DFT results

With r²SCAN, we obtain for perovskite ErGaO3 a formation energy of -3.0 eV per atom.
Calculations on Rb2BaPb2UO9 in P-3c1, no. 165 (temperature: 900, bands: hse06, carriers: electrons, doping: 19) with strained cells' stresses (r2SCAN) yield a longitudinal modulus, as AMSET was given it of 202 GPa.
Calculations on chalcopyrite TlAgTe2 with r2SCAN+rVV10 yield a bulk modulus of 41 GPa.
With GGA-PBEsol, we obtain for the lithium nickel silicide Li2NiSi in F-43m, no. 216 a volume of 11 Å³ per atom.
Calculations on 3R-InSe with r2SCAN+rVV10 yield a shear modulus of 16 GPa and a Young's modulus of 40 GPa.
Calculations on the zinc tungsten nitride Zn3WN4 in P-43m, no. 215 with r²SCAN yield a calculated band gap of 2.2 eV. Experiment gives Zn3WN4 (Pmn21) a band gap of 4.0 eV (powder, diffuse reflectance).
With the bands' velocities (r2SCAN, with PBEsol's spin-orbit correction), we obtain for intermetallic HfPd5Al2 in I4/mmm, no. 139 (spin-orbit: if heavy) a plasma energy in r2SCAN, with any correction for spin-orbit coupling of 3.81 eV.
With r²SCAN, we obtain for the bismuth titanium oxide Bi4Ti3O12 in Pc, no. 7 a formation energy of -2.3 eV per atom.
With r²SCAN, we obtain for the barium iridium oxide Ba3Ir2O9 in P63/mmc, no. 194 a bulk modulus of 82 GPa.
With Boltzmann equation in PET-MAD, on a structure that the potential relaxed and DFT didn't, we obtain for the lithium calcium oxide Li2Ca7O8 in P-3m1, no. 164 (temperature: 300, grain: 20) a mean lattice thermal conductivity at 300 K by the Boltzmann equation in a learned potential of 11.92 W/(m K), a lattice thermal conductivity in its best direction at 300 K by the Boltzmann equation in a learned potential of 13.03 W/(m K), a lattice thermal conductivity in its worst direction at 300 K by the Boltzmann equation in a learned potential of 9.70 W/(m K), a ratio of the best direction's lattice thermal conductivity to the worst's at 300 K by the Boltzmann equation in a learned potential of 1.34, a mean lattice thermal conductivity with one isotope of each element at 300 K by the Boltzmann equation in a learned potential of 12.17 W/(m K) and a mean width of the phonons, as a share of their frequency, at 300 K by the Boltzmann equation in a learned potential of 2.14 %.
With r2SCAN with independent particles and HSE06's gap, where absorption reaches 1 per μm, we obtain for SiC in P6222, no. 180 (gap: HSE06, wavelength: 589, thickness: 500) (remark: by direct transitions alone, 2.38 eV above the indirect gap) a photon energy at which absorption reaches 1 per μm of 4.02 eV.
With r²SCAN, we obtain for alpha-NiS in P63/mmc a shear modulus of 51 GPa and a Young's modulus of 133 GPa.